Calculated properties

* Li2TiMoO6 (space group R3): PBEsol calculated min. direct gap 3.208 eV
* CdB2I8 (space group P-3m1): HSE06@PBE calculated min. direct gap 1.314 eV
* wurtzite copper(I) bromide: MS2 calculated min. direct gap 0.697 eV [expt.: CuBr (γ, F-43m): band gap = 2.91 eV (298 K, direct)]
* NaAuO2 (sodium aurate) (space group C2/m): PBEsol calculated min. direct gap 1.557 eV
* NaSrLaWO6 (space group F-43m): HSE06@PBE calculated min. direct gap 4.257 eV
* rutile GeO2 (space group P42/mnm), -1.5% uniaxial strain along [001]: HSE06@PBE calculated min. direct gap 3.354 eV [expt.: unstrained GeO2 (rutile, P42/mnm): band gap = 4.6 eV]
* MgPb2O3 (space group P4mm): HSE06@PBE calculated min. direct gap 2.865 eV
* InSbSe3 (space group R3m): HSE06@PBE calculated min. direct gap 0.644 eV [expt.: InSbSe3 (Pnma): band gap = 0.92 eV (optical measurement)]
* 19H-silicon carbide (space group P3m1): PBEsol calculated min. direct gap 2.998 eV [expt.: SiC (cubic, F-43m): smallest direct gap = 6.0 eV (300 K)]
* In3GaSe3S (space group P3m1), +2.4% biaxial strain in the (0001) plane, other dimensions held: PBEsol+D3 (remark: doubtful: the gap is so narrow that the bands may be crossed or inverted) calculated min. direct gap 0.054 eV
* Al6AsSb5 (space group Pm): PBEsol calculated min. direct gap 0.671 eV
* Zn3O2S (space group Imm2), at p = 12 GPa: mBJ calculated min. direct gap 2.531 eV